DFT results

formula & space group & system & experiment & theory & result \\
\hline
Mn₃Ni₃Sn₂ & Pm, monoclinic & +1.2% uniaxial strain parallel to [100] & - & GGA-PBE & lattice constant a 5.497 Å; lattice constant b 4.349 Å; lattice constant c 5.472 Å; density 8.415 g/cm³; mean distance to the nearest neighbour 2.556 Å; shortest distance from Mn to its first shell of neighbours 2.478 Å \\
SrRuO₃ & Pnma, orthorhombic & - & a = 5.568, b = 7.845, c = 5.532 Å (diffraction, on the paper's own axes), density = 6518 kg/m³ (orthorhombic perovskite) & r2SCAN meta-GGA & lattice constant a 5.527 Å; lattice constant b 7.851 Å; lattice constant c 5.567 Å; density 6.508 g/cm³; mean distance to the nearest neighbour 2.086 Å; shortest distance from Ru to its first shell of neighbours 1.986 Å \\
Ti₂TaWN₄ & P3m1, trigonal & under biaxial strain of +1.5% in the (0001) plane & - & GGA-PBEsol & lattice constant a 2.921 Å; lattice constant c 11.05 Å; density 10.51 g/cm³; mean distance to the nearest neighbour 2.151 Å; shortest distance from N to its first shell of neighbours 2.131 Å; longest distance from N to its first shell of neighbours 2.242 Å \\
PtNiCu₂Al₄ & Pmmm, orthorhombic & under biaxial strain of -1% in the (001) plane & - & GGA-PBE & lattice constant a 2.974 Å; lattice constant b 5.867 Å; lattice constant c 6.103 Å; density 7.623 g/cm³; mean distance to the nearest neighbour 2.562 Å; shortest distance from Al to its first shell of neighbours 2.537 Å \\
KCa₄AsO₃ & P6̄m2, hexagonal & - & - & GGA-PBE & lattice constant a 7.424 Å; lattice constant c 4.623 Å; density 2.426 g/cm³; mean distance to the nearest neighbour 2.388 Å; shortest distance from As to its first shell of neighbours 3.042 Å; longest distance from As to its first shell of neighbours 3.042 Å \\
Ga₂PAs & Cm, monoclinic & +3% uniaxial strain parallel to [100] & - & GGA-PBEsol & lattice constant a 15.00 Å; lattice constant b 3.895 Å; lattice constant c 9.265 Å; density 4.697 g/cm³; mean distance to the nearest neighbour 2.387 Å; shortest distance from P to its first shell of neighbours 2.361 Å \\
8H-ZnS & P6₃mc, hexagonal & - & a = 3.82, c = 24.96 Å (8H); ZnS (α, P63mc): density = 3.98 g/cm³ (300 K) & GGA-PBEsol & lattice constant a 3.788 Å; lattice constant c 24.77 Å; density 4.206 g/cm³; mean distance to the nearest neighbour 2.320 Å; shortest distance from S to its first shell of neighbours 2.319 Å; longest distance from S to its first shell of neighbours 2.325 Å \\
rock-salt SrO & - & - & a = 5.154 Å (rock-salt), density = 5.1 g/cm³ (cubic, 298 K) & r2SCAN meta-GGA & lattice constant a 5.169 Å; density 4.982 g/cm³; mean distance to the nearest neighbour 2.585 Å; shortest distance from O to its first shell of neighbours 2.585 Å; longest distance from O to its first shell of neighbours 2.585 Å \\
NiPtCuAl & F4̄3m, cubic & - & - & GGA-PBE & lattice constant a 5.946 Å; density 10.88 g/cm³; mean distance to the nearest neighbour 2.575 Å \\
YRe2SiC & Cmcm & -1% biaxial strain in the (001) plane & - & GGA-PBE & lattice constant a 3.913 Å; lattice constant b 10.82 Å; lattice constant c 7.348 Å; density 10.71 g/cm³; mean distance to the nearest neighbour 2.206 Å; shortest distance from Si to its first shell of neighbours 2.481 Å \\
alpha-Li₃N & - & - & a = 3.665, c = 3.89 Å (Li3N type, hP4), density = 1.27 g/cm³ (hexagonal, 298 K) & GGA-PBE & lattice constant a 3.634 Å; lattice constant c 3.869 Å; density 1.307 g/cm³; mean distance to the nearest neighbour 2.016 Å \\
Li₅Mn₂Fe₅O₁₂ & C2, monoclinic & - & - & PBE+U & lattice constant a 5.148 Å; lattice constant b 9.060 Å; lattice constant c 10.01 Å; β of the conventional cell 101.4 ° \\
AlB₇N₈ & Cm, monoclinic & at a pressure of 1 GPa & - & r2SCAN+D3(BJ) & lattice constant a 13.90 Å; lattice constant b 2.554 Å; lattice constant c 8.849 Å; density 2.404 g/cm³; mean distance to the nearest neighbour 1.455 Å; shortest distance from B to its first shell of neighbours 1.384 Å \\
CsCl-type RuAl & - & at a pressure of 2 GPa & RuAl (Pm-3m) at ambient pressure: a = 2.992 Å (quoted from Fleischer et al.); RuAl (CsCl type (B2), Pm-3m) at ambient pressure: density = 7.87 g/cm³ (theoretical density) & r2SCAN meta-GGA & lattice constant a 2.974 Å; density 8.083 g/cm³; mean distance to the nearest neighbour 2.576 Å; shortest distance from Al to its first shell of neighbours 2.576 Å; longest distance from Al to its first shell of neighbours 2.576 Å; change in volume -0.879 % \\
Sn₂SSe & Pmn2₁, orthorhombic & +1% uniaxial strain parallel to [001] & - & rev-vdW-DF2 & lattice constant a 4.097 Å; lattice constant b 11.50 Å; lattice constant c 4.440 Å; density 5.532 g/cm³; mean distance to the nearest neighbour 2.715 Å; shortest distance from S to its first shell of neighbours 2.640 Å \\
ZrSiTe & - & 2D sheet & - & r2SCAN meta-GGA & lattice constant a 3.680 Å; mean distance to the nearest neighbour 2.789 Å; height between the outermost atoms 7.037 Å \\
Ga₃AlSb₄ & R3m, rhombohedral & +2% uniaxial strain parallel to [0001] & - & GGA-PBE & lattice constant a 4.387 Å; lattice constant c 43.84 Å; density 4.930 g/cm³; mean distance to the nearest neighbour 2.698 Å; shortest distance from Al to its first shell of neighbours 2.699 Å; longest distance from Al to its first shell of neighbours 2.730 Å \\
hcp Tl & - & - & a = 3.456 Å (α hexagonal) & GGA-PBE & lattice constant a 3.617 Å; longest distance from Tl to its first shell of neighbours 3.617 Å \\
Sn2Si3 & Imm2 & - & - & GGA-PBE & lattice constant a 4.168 Å; lattice constant b 4.208 Å; lattice constant c 29.84 Å; density 4.083 g/cm³; mean distance to the nearest neighbour 2.536 Å; shortest distance from Sn to its first shell of neighbours 2.596 Å \\
Cs₃MnO₃ & P2₁/c, monoclinic & - & - & PBE+U & lattice constant a 7.378 Å; lattice constant b 12.57 Å; lattice constant c 7.691 Å; β of the conventional cell 102.3 ° \\
Gd₃Pt₄Ge₄ & I4̄3m, cubic & - & - & PBE+U & lattice constant a 7.747 Å \\
Sr2ZrRuO6 & I4/m & -2% biaxial strain in the (001) plane & - & GGA-PBEsol & lattice constant a 5.517 Å; lattice constant c 8.173 Å; density 6.188 g/cm³; mean distance to the nearest neighbour 2.089 Å; shortest distance from O to its first shell of neighbours 1.947 Å; longest distance from O to its first shell of neighbours 2.089 Å \\
α-CdSO4 & Pmn21 & +1.5% biaxial strain in the (001) plane & CdSO4 (Pmn21): a = 6.558, b = 4.698, c = 4.719 Å (diffraction, on the paper's own axes); unstrained CdSO4 (Pmn21): density = 4.69 g/cm³ (293 K) & GGA-PBE & lattice constant a 6.669 Å; lattice constant b 4.944 Å; lattice constant c 4.831 Å; density 4.346 g/cm³; mean distance to the nearest neighbour 1.629 Å; shortest distance from O to its first shell of neighbours 1.485 Å \\
Fe₄CoB₂P & I4/mcm, tetragonal & - & - & GGA-PBE & lattice constant a 5.349 Å; lattice constant c 10.48 Å \\